Simulation summary

Formula; Symmetry; Case; Method; Remark; Result; lab value
Ge5SnS5Te; P3m1; -; HSE06; doubtful: it relaxed to a cell whose proportions differ from the given one's by over 8%; enthalpy of formation -0.1 eV per atom; -
ordered Ba0.5Ca0.5As; P-6m2; under uniaxial strain of -1% in the [1-100] direction; HSEsol+SOC; -; volume 30 Å3/atom; -
ordered BaAs1.25P1.75; P1; -; PET-MAD-S 1.6 (machine-learned potential); -; "polycrystalline shear wave velocity 2.054 km/s; elastic-constant Debye temperature TD 227.4 K"; -
NiAsSe; Pmn2_1; -; TM; -; enthalpy of formation -0.3 eV per atom; -
Li4RaSb2; R-3m; -0.5% (0001) biaxial strain; HSE06; -; strain along the (0001) plane normal 0.121 %; -
MgPb2SnTeS3; Pm; -; r2SCAN+rVV10; doubtful: the gap is so narrow that the bands may be inverted; conduction-band effective mass 0.20 m₀; -
HfZrTiS6; P3m1; under uniaxial strain of +0.75% in the [11-20] direction; PET-OMat-S+D3(BJ) (machine-learned potential); without LO-TO splitting; highest-frequency Γ mode without LO–TO splitting 359 cm^-1; -
ZnSbS3; C2/m; -; r2SCAN+D3(BJ); without LO-TO splitting; highest-frequency Γ mode without LO–TO splitting 349 cm^-1; -
Hf2In2N; R-3m; -; MACE-MPA-0 (machine-learned potential); -; K0 114 GPa; -
Cs2MgPbTe4; I-42m; -; HSE06; -; computed lowest direct band-gap energy E_dir 1.499 eV; -
Ni3SbSn2; P6/mmm; -; N12; -; mean density of states in a window of roughly ±0.2 eV centred on EF 0.620 states/eV per atom; -
Ag2HgBr2I2; P1; +1.5% (010) biaxial strain; GFN1-xTB (tight binding); -; "energy difference ΔE with respect to the unstrained lattice 0.868 meV per atom; mean in-plane normal stress in the tension-positive convention 0.260 GPa"; -
PbZnTe2; P-4m2; at the lattice parameters of HgZnTe2; MACE-MPA-0 (machine-learned potential); -; lowest optical-branch frequency at the BZ center (negative for an imaginary mode) -37.43 cm^-1; -
Cs2K2ZnP2; R-3m; -; PBEsol; -; elastic-constant Debye temperature TD 159.5 K; -
Ag2HgGeSe2Te2; Fmm2; under uniaxial strain of +1.5% in the [100] direction; PBEsol; without LO-TO splitting; highest-frequency Γ mode without LO–TO splitting 234 cm^-1; -
KLiBe2As2; P-3m1; -; PBEsol; -; "elastic constant C13 23.75 GPa; elastic constant C33 21.32 GPa; elastic constant C44 23.83 GPa; VRH Poisson's ratio 0.186; aggregate compressional wave velocity VP 4.854 km/s; polycrystalline shear wave velocity 3.014 km/s"; -
Co3Al2Si; P4/mmm; -; HSE12; -; magnetization M 0.4 μB per atom; -
ordered Zr0.75Ti0.25TaSi; I4mm; -; r2SCAN-L; -; computed Eg 0.0 eV; -
Ge2BiSbS5; Cm; -; HSE06; -; computed Eg 0.7 eV; -
SrNiZnGe2; I4mm; -; r2SCAN+rVV10; -; enthalpy of formation -0.4 eV per atom; -
Mg2ZnO3; P-6m2; +2% biaxial strain in the (0001) plane, other dimensions held; PBEsol+D3(BJ); -; computed Eg 1.8 eV; -
Rb2P3N3; Fmmm; -; r²SCAN; doubtful; direction-averaged hole mass mh (harmonic mean) 0.563 m₀; -
SrPbBrCl3; Pmm2; -; r²SCAN; -; conduction-band effective mass 0.44 m₀; -
indium monoantimonide (InSb); -; -; PET-OMAD-S (machine-learned potential); -; "polycrystalline shear modulus in the Voigt-Reuss-Hill approximation 23.44 GPa; E_Hill 60.59 GPa; elastic constant C11 69.50 GPa; elastic constant C12 38.18 GPa; elastic constant C44 30.72 GPa; VRH Poisson's ratio 0.292"; shear modulus 22.1 GPa (isotropic average of measured elastic constants), Young's modulus 61.9 GPa (zincblende, isotropic polycrystal average), C11 66.9 GPa (sphalerite, single crystal, 300 K), C12 36.7 GPa (single crystal, 298 K, adiabatic), C44 31.11 GPa (zinc-blende), Poisson's ratio 0.27 (sphalerite)